InNb₃N (Cmcm) by HSE06 hybrid DFT → B_0 175 GPa
Mg2ZnO3 (I4/mmm), -1% biaxial strain in the (100) plane by MACE-MPA-0 (machine-learned potential) → elastic strain energy 2.055 meV per atom, direction-averaged in-plane stress σ_ip (positive for tension) -3.383 GPa
HfTa (Pm-3m), -0.75% biaxial strain in the (001) plane by HSE06 hybrid DFT → theoretical energy gap 0.00 eV
NbAg₃S₃Se (R3m) by M06-SX → theoretical minimum vertical band gap 3.246 eV, harmonic average of the effective mass of holes over crystal directions 0.681 m_e
ScNbO₄ (scandium niobate) (Cmmm), +0.8% uniaxial strain along [100] by DSH → theoretical energy gap 4.27 eV; vs experiment: unstrained ScNbO4 (monoclinic wolframite-type, P2/c): band gap = 4.8 eV (powder, UV-vis diffuse reflectance)
BaPbO2 (P4/mmm) by DFT (PBEsol) → Debye temperature from elastic wave velocities 274.1 K
C₆H₁₀INO₂ (P1̄), at 8 GPa by r2SCAN+D3(BJ) → cell length a 5.113 angstrom, cell parameter along the b axis 5.847 angstrom, c 11.19 angstrom, ρ 2.789 g cm⁻³, mean NN distance 1.175 angstrom, smallest first-neighbour distance of nitrogen 1.023 angstrom; vs experiment: C6H10INO2 (P-1): a = 6.165, b = 6.762, c = 11.761 Å (single crystal, 293 K, single-crystal X-ray diffraction, on the paper's own axes)
Zr3NiLiCuAl3 (P-62c) by optB88-vdW → average DOS within approximately ±0.4 eV of the Fermi level 0.628 states/eV per atom